Calculated properties

crystal; symmetry; case; method; remark; result; experimental value
tetragonal Zr₂TiGa₂(100) surface; P4/mbm, no. 127; slab thickness = 10.5 Å; GGA-PBEsol; -; "density of states within about 0.2 eV of the Fermi level 1.120 states/eV per atom; spin polarisation near the Fermi level 7.14 %; largest spin moment on one atom 0.853 μB"; -
rhombohedral MgNiO₃(0001) surface; R3̄, no. 148; slab thickness = 13.5 Å; GGA-PBEsol; -; surface energy 0.85 J/m2; -
Sc3Cu3SeS5; P31m; -; DFT-LDA; -; hole mass (harmonic mean over directions) 0.504 m_e; -
Ti2TaSn; P42/mmc; neutral Ta vacancy, 32-atom cell, from the pure elements; PET-OMAD-S (machine-learned potential); -; formation energy 1.42 eV; -
trigonal Mg₃Zn₅S₅Te₃; P3m1, no. 156; substitutional Ga impurity at the Zn site (site 5 of 5), substitution level 1/15; r²SCAN; -; "lattice constant a 4.076 Å; lattice constant c 26.98 Å; mean distance from the doped site to its 4 nearest neighbours 2.713 Å; change in volume per atom 0.498 %"; -
Ti6Al2C; Fm-3m; (111) surface, 18.9 Å film; GGA-PBEsol; -; surface energy 2.07 J/m2; -
tetragonal CuAl₂Se₄(101) surface; I4̄2m, no. 121; slab thickness = 19.1 Å; r2SCAN+SOC; -; work function 5.98 eV; -
triclinic HfZr₃Se₈; P1, no. 1; -; LAK; -; mean electron effective mass 1.46 m_e; -
monoclinic YNbO₄(010) surface; P2/c, no. 13; slab thickness = 5.4 Å; EV93; -; calculated band gap 4.13 eV; bulk YNbO4 (monoclinic fergusonite, C2/c): band gap 4.55 eV (powder, UV-vis diffuse reflectance)
rhombohedral MgY₂GeO₆; R3̄, no. 148; neutral Ge-on-Mg antisite, 40-atom cell, chemical potentials of the pure elements; r2SCAN+rVV10; -; formation energy 6.02 eV; -
HfTaSb2; P21; -; DFT-LDA; -; density of states within about 0.4 eV of the Fermi level 0.491 states/eV per atom; -
TiAu2; I4/mmm; Fe substituting for Ti, 1 in 9; PBEsol+DMFT; -; "largest lasting moment of a d shell in the paramagnet 2.790 μB; largest instantaneous moment of a d shell 2.879 μB"; -
hexagonal MgMoN₂; P6₃/mmc, no. 194; substitutional Ca impurity at the Mo site, substitution level 1/8; HSE; doubtful: the moment doesn't fit the electron count, so bands are partly filled on this k-mesh; "calculated gap between filled and empty levels 0.000 eV; net spin moment of the cell 2.222 μB; largest spin moment on one atom 0.411 μB"; -
orthorhombic La₅YIn₆; Immm, no. 71; -; PET-OMat-S (machine-learned potential); without LO-TO splitting; highest zone-center phonon frequency 141 cm-1; -
orthorhombic Hf₄BN₂; Cmcm, no. 63; substitutional O impurity at the N site, substitution level 1/12; GGA-PBEsol; -; substitution energy -1.23 eV; -
tetragonal CuSn₄; P4/nbm, no. 125; -; DFT-LDA; -; formation energy 0.08 eV/atom; -
orthorhombic Sr₃PbTe₄; Pmmm, no. 47; neutral H interstitial, 32 atoms per supercell; BEEF-vdW; doubtful; calculated widest gap near the Fermi level 0.547 eV; -
YZrGe; -; (100) film, about 8 Å thick (on the ordered crystal's own axes); HSE; -; work function 3.44 eV; -
trigonal TiMn₂O₆; P3̄1m, no. 162; -; r²SCAN; not the ground state; "hole mass (harmonic mean over directions) 1.282 m_e; largest spin moment on one atom 2.580 μB"; -
orthorhombic Zr₆N₂O(001) surface; Pnnm, no. 58; slab thickness = 9.7 Å; HISS; -; density of states within about 0.2 eV of the Fermi level 0.503 states/eV per atom; -
tetragonal Li₃PO₄; I4̄2m, no. 121; -; DFT-LDA; -; "shear modulus (Hill average) 43.47 GPa; Young's modulus (Hill average) 110.9 GPa; elastic constant C11 123.9 GPa; elastic constant C12 53.71 GPa; elastic constant C13 68.84 GPa; elastic constant C33 112.1 GPa"; -
triclinic Fe₃Al₂Si₃; P1̄, no. 2; substitutional Co impurity at the Al site (15-fold site), substitution level 1/8; GGA-PBEsol; -; "net spin moment of the cell 2.008 μB; largest spin moment on one atom 1.171 μB"; -
CoCu2Al3; P3m1; -; r²SCAN; -; "lattice constant a 2.720 Å; lattice constant c 12.20 Å; density 5.672 g/cm³; mean distance to the nearest neighbour 2.499 Å; shortest distance between two atoms 2.449 Å"; -
orthorhombic Mg₂TeS; Cmmm, no. 65; -; DD-r2SCANH; -; calculated band gap 3.95 eV; -
orthorhombic V₂FePt₃(010) surface; Cmmm, no. 65; slab thickness = 11.3 Å; PBEsol+DMFT; not the ground state; "largest lasting moment of a d shell in the paramagnet 2.385 μB; largest instantaneous moment of a d shell 2.834 μB"; -
monoclinic CsFeI₃; C2/m, no. 12; -; GGA-PBEsol; -; mean distance from I to its nearest neighbour 2.593 Å; -
Ta5C2N3; P-6m2; neutral Ta vacancy (next to 3 C and 3 N), 40-atom cell; HLE17; -; density of states within about 0.4 eV of the Fermi level 0.416 states/eV per atom; -
tetragonal ScCo₄Al₈; I4/mmm, no. 139; neutral vacant Al site (next to 5 Al, 4 Co and 1 Sc), 26-atom cell, chemical potentials of the pure elements; r²SCAN; -; formation energy 2.28 eV; -
CdGeN₂; -; thin film exposing the (010) face, thickness: approx. 14 Å, indexing: ordered cell, substitution: Hg for outermost Cd; HISS; -; ionization energy 6.91 eV; -
trigonal Zr₂N; P3̄m1, no. 164; neutral vacant Zr site, 27 atoms per supercell; r²SCAN; -; density of states within about 0.4 eV of the Fermi level 0.705 states/eV per atom; -
orthorhombic Zr₄Ti₃SnO₁₆; Pmm2, no. 25; -; rigid-ion Morse (force field); doubtful: the cell and its end members may not have kept one structure; energy of mixing from ZrTiO4 and ZrSnO4 in the Pmma structure 4.031 meV/atom; -
monoclinic InSbS; C2/m, no. 12; two-dimensional structure, 1 monolayer; HSEsol; -; calculated band gap 2.44 eV; -